First-principles data

According to first-order quasi-harmonic phonons in HSE06 (with r²SCAN's k-mesh correction), ZnSnN₂ [P4̄m2] has a vibrationally corrected HSE06 volume V at T = 300 K of 13.54 Å³/atom and a degree of cancellation of the positive part of the thermal expansion by negative-γ phonon modes at 300 K with the HSE06 hybrid functional of 4 %. According to HSE, brannerite-type MgV₂O₆ (temperature: 300) has a largest principal value of the lattice thermal conductivity tensor at 300 K (HSE06, phonon BTE) of 3.72 W m-1 K-1, an average lattice thermal conductivity without isotope scattering at 300 K from the Boltzmann transport equation using HSE06 of 2.63 W m-1 K-1, a four-phonon scattering fraction for heat-carrying phonons at 300 K (BTE, HSE06) of 22.2 %, a phonon mean free path at 50% cumulative lattice thermal conductivity at 300 K (BTE, HSE06) of 2.5 nm, a lattice contribution to the a-axis thermal conductivity at 300 K (HSE06 + BTE) of 1.98 W m-1 K-1 and a lattice thermal conductivity κ_b at 300 K from HSE06 BTE calculations of 3.72 W m-1 K-1. When Zr (Im-3m) is measured, the volume is 23.72 Å³/atom (diffraction). At the r²SCAN+D4 level, Zr [R3̄m] shows a volume of 23 Å³/atom. At the r²SCAN level, Sc₂Mg₁₂N₃ [R3̄m] shows a shear modulus of elasticity of 39 GPa and a Young's modulus (Y) of 95 GPa. According to r²SCAN, Ge₂Ta₂O₉ [R3̄c] has a formation energy from the elements of -2.5 eV per atom. At the linear response in r²SCAN level, Sr4CdSi7 [P-6m2] (spin-orbit: if heavy) shows an electron-phonon coupling constant of 0.94. According to GGA-PBEsol, Cu5Te4 [Pmm2] has a formation energy from the elements of -0.1 eV per atom. At the r²SCAN level, BeGa₂O₄ [R3̄] shows a formation energy from the elements of -2.3 eV per atom. According to r²SCAN+rVV10, HgP2 [Pna21] has a magnetization M of 0.0 μB per atom. According to r²SCAN+rVV10, PtSnSe [R3] has a volume of 21 Å³/atom. As measured, InSI (tetragonal) has a density of 4.11 g/cm³ (experimental density, not X-ray). According to r²SCAN+rVV10, InSI [R3m] has a density of 5.20 g/cm³, a ΔE vs. competing phases of 31 meV/atom and a cohesive energy per atom of 3.06 eV per atom. According to r²SCAN, In₅Ge₅Si₅AsP₄ [Pmn2₁] has a high-frequency dielectric constant ε_∞ (r2SCAN) of 12.08. According to r²SCAN+rVV10, LiNiGa₂ [Fm3̄m] has an E_p,mid/E_p,max of the three principal plasma energies of 1, a solar absorptivity of a planar surface of 36 %, a luminous transmittance in daylight (10 nm film) of 25 %, a quasi-static Q_LSPR (−ε_1/ε_2) at 633 nm of 0.00, a reflectivity at 633 nm of 37 % and a reflectance difference between polarizations at 633 nm of 0 points. Experimentally, HfSiO4 (I41/amd) has a density of 6.95 g/cm³ (zircon type (hafnon), synthetic). According to r²SCAN, hafnon (HfSiO₄) has a density of 6.97 g/cm³, a ΔE vs. competing phases of -41 meV/atom and a cohesive energy per atom of 7.19 eV per atom. According to isotropic Eliashberg theory in r²SCAN, Ra₄Pt₅Cd [C2/m] has a T_c (iso. Eliashberg, r2SCAN) of 0.0 K. According to r²SCAN+U, Bi2CuFeO6 [R3] has a bulk elastic modulus of 120 GPa. At the r²SCAN level, ScTi₂N₃ [C2/m] shows a formation energy from the elements of -2.0 eV per atom. At the r²SCAN+rVV10 level, Si₁₃Se₂ [P4̄m2] shows a density of 2.73 g/cm³, a ΔE vs. competing phases of 39 meV/atom and a cohesive energy per atom of 4.60 eV per atom. According to HSE, Tl2ZrTa2WO11 [P-1] has a calculated VBM–CBM gap of 2.6 eV. According to r²SCAN, Cu3Se2S2 [I213] has a transport spin polarization (negative if minority spins dominate) of 0.00 %, a smallest principal plasma frequency of 1.31 eV, a plasma frequency maximized over polarization directions of 1.31 eV, a ρλ product of 44.9 10⁻¹⁶ Ω m², a best-axis ρλ product of 44.9 10⁻¹⁶ Ω m² and a worst-axis ρλ product of 44.9 10⁻¹⁶ Ω m². At the r²SCAN level, Mn₂TiO₆ [C2/m] (remark: without LO-TO splitting) shows a highest-frequency Γ mode without LO–TO splitting of 805 1/cm. At the GGA-PBEsol level, LiMgCoB₆ [Pmma] shows a volume of 8 Å³/atom. According to r²SCAN, the (102) stannite Cu₂ZnSiS₄ surface has a specific surface energy of 0.6 J m⁻². According to HSE, CaBe₂Sb₂ [C2/m] has a formation energy from the elements of -0.4 eV per atom. At the r²SCAN level, Cu₅HgSn₂Te₄Se₄ [P2] shows a formation energy from the elements of -0.2 eV per atom. At the r²SCAN+rVV10 level, the (103) BeSiS₃ surface [I4̄2d] (remark: may be polar) shows a specific surface energy of 0.9 J m⁻². At the r²SCAN level, AlZr₆N₈ [Fm3̄m] shows a shear modulus of elasticity of 169 GPa and a Young's modulus (Y) of 412 GPa. At the Boltzmann equation in PET-OMat, on a structure that the potential relaxed and DFT didn't level, CuBeO₂ [P4₂/mmc] (temperature: 300) shows a direction-averaged lattice thermal conductivity at 300 K from the phonon BTE with a machine-learning interatomic potential of 58.18 W m-1 K-1, a lattice thermal conductivity along the most conductive direction at 300 K from the Boltzmann transport equation with a machine-learned potential of 66.07 W m-1 K-1, a phonon thermal conductivity κ_ph in the direction where it is lowest, from the Boltzmann equation with an ML potential at 300 K of 42.41 W m-1 K-1, a κ_ph anisotropy ratio (max/min, 300 K, MLFF + BTE) of 1.56, a Tr(κ_L)/3 of the isotope-pure crystal at 300 K from the phonon Boltzmann equation with an ML interatomic potential of 61.21 W m-1 K-1 and a phonon ⟨Γ/ω⟩ at 300 K (MLIP, BTE) of 0.50 %. As measured, NdAlO3 (R-3c) has a density of 6.89 g/cm³ (perovskite, from unit-cell volume). According to r²SCAN+rVV10, NdAlO3 [R-3c] has a density of 6.92 g/cm³ and a ΔE vs. competing phases of -104 meV/atom. At the r²SCAN level, RbZn₂Sb₂ [C2/m] (non-spin-polarized) shows a formation energy from the elements of -0.3 eV per atom. According to r²SCAN, Bi₂O₂Te [P3̄m1] has a formation energy from the elements of -0.8 eV per atom. According to r²SCAN, the (001) HfTa₂O₆ surface [P4₂/mnm] has a specific surface energy of 1.2 J m⁻².